{"compound": "Ga2SSeTe", "space_group": "Pm", "method": "rev-vdW-DF2", "cell volume per atom [Å3/atom]": 25}
{"compound": "Ba3Al2Ge2", "space_group": "Immm", "method": "DFT-PBEsol", "cell volume per atom [Å3/atom]": 31}
{"compound": "Cu10AlSn", "space_group": "P-62m", "method": "DFT-r2SCAN", "cell volume per atom [Å3/atom]": 13}
{"compound": "hexagonal WSi2", "space_group": "P6222", "system": "-1% uniaxial strain along [0001]", "method": "PET-OMat-S (machine-learned potential)", "cell volume per atom [Å3/atom]": 14, "measured": "unstrained WSi2 (I4/mmm): volume = 13.48 Å³/atom (diffraction)"}
{"compound": "CrAl3", "space_group": "I4/mmm", "method": "PET-OMat-S (machine-learned potential)", "cell volume per atom [Å3/atom]": 14}
{"compound": "Mn5CoNi", "space_group": "R3m", "system": "(0001) in-plane biaxial strain of -2%", "method": "PET-OMAD-S (machine-learned potential)", "cell volume per atom [Å3/atom]": 10}
{"compound": "GdCoAl4", "space_group": "Cmcm", "method": "DFT-PBEsol", "cell volume per atom [Å3/atom]": 17}
{"compound": "Cd6Zn4Se2TeS7", "space_group": "Pm", "method": "DFT-r2SCAN", "cell volume per atom [Å3/atom]": 25}
{"compound": "HgBr2", "space_group": "Cmc21", "system": "at 4.5 GPa", "method": "optB88-vdW", "cell volume per atom [Å3/atom]": 26, "measured": "HgBr2 (Cmc21) at ambient pressure: volume = 32.73 Å³/atom (diffraction)"}
{"compound": "MgIn2Se2Te2", "space_group": "C2", "system": "(001) in-plane biaxial strain of -1.2%", "method": "DFT-PBEsol", "cell volume per atom [Å3/atom]": 31}
{"compound": "LaYRh2In4", "space_group": "C2/m", "method": "PET-OMat-S (machine-learned potential)", "cell volume per atom [Å3/atom]": 23}
{"compound": "InSb3S2Te4", "space_group": "Pm", "system": "(001) in-plane biaxial strain of +2%", "method": "HSE06+D3", "cell volume per atom [Å3/atom]": 31}
{"compound": "CSe2", "space_group": "Cmce", "system": "at 2 GPa", "method": "DFT (LDA)", "cell volume per atom [Å3/atom]": 23}
{"compound": "TiMn2Fe5", "space_group": "I4/mmm", "system": "+1.5% biaxial strain in the (001) plane", "method": "SevenNet-l3i5 (machine-learned potential)", "cell volume per atom [Å3/atom]": 12}
{"compound": "SrYLuF8", "space_group": "C2/c", "method": "DFT-HSE06", "cell volume per atom [Å3/atom]": 13}
{"compound": "Nb4W5", "space_group": "P-3m1", "method": "PET-OMAD-S (machine-learned potential)", "cell volume per atom [Å3/atom]": 16}
{"compound": "Ga5AlP4Sb2", "space_group": "Pmm2", "method": "DFT-PBEsol", "cell volume per atom [Å3/atom]": 23}
{"compound": "CoPtAgCu", "space_group": "Pmm2", "method": "DFT-PBEsol", "cell volume per atom [Å3/atom]": 14}
{"compound": "Zr5Ru4In", "space_group": "P4/mmm", "system": "uniaxially strained by +1.2% along [100]", "method": "mBEEF", "cell volume per atom [Å3/atom]": 18}
{"compound": "MnAuAg", "space_group": "I4mm", "method": "DFT-PBEsol", "cell volume per atom [Å3/atom]": 16}
{"compound": "HfTiMo2O10", "space_group": "P-1", "system": "+0.8% uniaxial strain along [001]", "method": "DFT-PBEsol", "cell volume per atom [Å3/atom]": 16}
{"compound": "SnZrO3", "space_group": "Amm2", "system": "+1% biaxial strain in the (010) plane", "method": "PET-OMat-S (machine-learned potential)", "cell volume per atom [Å3/atom]": 15}
{"compound": "CO2", "space_group": "Pbcn", "method": "r2SCAN+rVV10", "cell volume per atom [Å3/atom]": 14, "measured": "CO2 (Pa-3): volume = 14.82 Å³/atom (150 K, diffraction)"}
{"compound": "ThSi2-type YSi2", "space_group": "I41/amd", "method": "DFT-PBEsol", "cell volume per atom [Å3/atom]": 19, "measured": "YSi2 (P6/mmm): volume = 17.71 Å³/atom (diffraction)"}